Simulation summary

monoclinic BiFeLaBaO6 in #8
functional: r2SCAN meta-GGA
formation energy: -2.34 eV per atom

tetragonal Co2Fe5Mn in #139
functional: MEAM (force field)
elastic constant C44: 136.9 GPa
Poisson's ratio (Hill average): 0.325
longitudinal speed of sound in a polycrystal: 6.073 km/s
transverse speed of sound in a polycrystal: 3.091 km/s
elastic Debye temperature: 454.4 K

Pd2CuIn in P4/mmm
functional: DFT (PBEsol)
volume: 14.9 Å³ per atom

monoclinic PbRuLaSi in #11, +2% uniaxial strain along [010], other dimensions held
functional: DFT (PBEsol)
density of states within about 0.2 eV of the Fermi level: 0.425 states/eV per atom
energy relative to the unstrained cell: 4.407 meV/atom
uniaxial stress, positive in tension: 3.200 GPa

Cu3Au-type SnPd3, -3% biaxial strain in the (111) plane
functional: AK13
reflectance at 589 nm: 69.11 %
refractive index at 589 nm: 2.866
extinction coefficient at 589 nm: 4.709
refractive index at 193 nm: 1.408
extinction coefficient at 193 nm: 1.688

tetragonal SnPbO3 in #140, -0.75% biaxial strain in the (001) plane
functional: DFT (PBEsol)
energy relative to the unstrained cell: 1.293 meV/atom
mean in-plane stress, positive in tension: -1.913 GPa

orthorhombic ZnMgCd6S6Se2 in #42, +3.6% biaxial strain in the (010) plane, other dimensions held
functional: AK13
mean electron effective mass: 0.29 electron masses

orthorhombic ZrSe3 in #63, -3% biaxial strain in the (010) plane, other dimensions held
functional: GFN1-xTB (tight binding)
theoretical band gap: 0.00 eV
measured: unstrained ZrSe3 (ZrSe3 type, P21/m): optical gap = 1.25 eV

monoclinic ZnCdMg2O4 in #6, +1.6% uniaxial strain along [100]
functional: DFT (PBEsol)
energy relative to the unstrained cell: 0.942 meV/atom
uniaxial stress, positive in tension: 1.701 GPa

monoclinic GeTe2 in #14, on the lattice of SiTe2
functional: rev-vdW-DF2
density of states within about 0.4 eV of the Fermi level: 0.308 states/eV per atom

monoclinic Tl2ScYS4 in #10
functional: DFT (PBEsol)
remark: without LO-TO splitting
highest zone-center phonon frequency: 282 cm⁻¹

Ni2AgSn in Ama2, at 4 GPa
functional: PBEsol+DMFT
theoretical band gap: 0.00 eV

monoclinic Ti2PbBaO6 in #8
functional: MACE-MPA-0 (machine-learned potential)
formation energy: -2.85 eV per atom

orthorhombic Y2S2Te in #71
functional: r2SCAN meta-GGA
volume: 30.3 Å³ per atom

cubic Cu in #225, -1.5% uniaxial strain along [001]
functional: HLE17
density of states within about 0.2 eV of the Fermi level: 0.250 states/eV per atom
mean Fermi velocity: 13.15 10⁵ m/s

triclinic C6H6N4O2 in #2
functional: HSE06+D3
volume: 9.2 Å³ per atom
measured: volume = 9.31 Å³/atom (153 K, diffraction)

MgGa in C2/m
functional: r2SCAN meta-GGA
volume: 18.9 Å³ per atom
measured: MgGa (I41/a): volume = 19.16 Å³/atom (diffraction)

orthorhombic LaSO in #64
functional: PBEsol+D3(BJ)
volume: 18.5 Å³ per atom
measured: volume = 19.43 Å³/atom (diffraction)

monoclinic AlY4LaO9 in #8
functional: DFT (PBEsol)
volume: 13.5 Å³ per atom

monoclinic TaMg5O6 in #12
functional: DFT (PBEsol)
Poisson's ratio (Hill average): 0.406
longitudinal speed of sound in a polycrystal: 5.830 km/s
transverse speed of sound in a polycrystal: 2.320 km/s
elastic Debye temperature: 365.8 K

monoclinic Pb4Pd3 in #12
functional: r2SCAN meta-GGA
density: 11.85 g/cm³
mean distance to the nearest neighbour: 2.809 Å
lattice constant a: 13.15 Å
lattice constant b: 4.388 Å
lattice constant c: 5.801 Å
β of the conventional cell: 105.9 °

tetragonal AlNaTe2 in #122
functional: DFT (PBEsol)
volume: 33.0 Å³ per atom

trigonal Mn2GeBr6 in #162
functional: vdW-DF-C09
net magnetic moment: 1.11 μB per atom

FrRbMnF5 in Pmmm
functional: DFT (PBEsol)
theoretical band gap: 1.09 eV

triclinic C16H8N2 in #2, at 1.5 GPa
functional: r2SCANh
theoretical smallest direct gap: 2.066 eV

monoclinic SnAgFrCl2F4 in #5, +1.6% biaxial strain in the (001) plane, other dimensions held
functional: DFT (PBEsol)
remark: doubtful
hole mass (harmonic mean over directions): 6.057 m_e

Ir3CuAl4 in P4/mmm
functional: HSEsol
theoretical band gap: 0.00 eV

CaFe2Si2 in I4/mmm, -3% uniaxial strain along [001]
functional: DFT (PBEsol)
lattice constant a: 3.941 Å
lattice constant c: 9.552 Å
density: 4.654 g/cm³
mean distance to the nearest neighbour: 2.413 Å
shortest distance from Fe to its first shell of neighbours: 2.247 Å
longest distance from Fe to its first shell of neighbours: 2.247 Å
measured: unstrained CaFe2Si2 (I4/mmm): a = 3.939 Å (powder X-ray diffraction)

tetragonal Al2GaCr in #139
functional: BEEF-vdW
volume: 14.5 Å³ per atom

C2H4S2 in Pna21
functional: rVV10
mean electron effective mass: 2.25 electron masses

triclinic Cd2AuAg3O8 in #2
functional: DFT (PBEsol)
mean electron effective mass: 3.46 electron masses

cubic EuPo in #225
functional: WC
theoretical band gap: 0.00 eV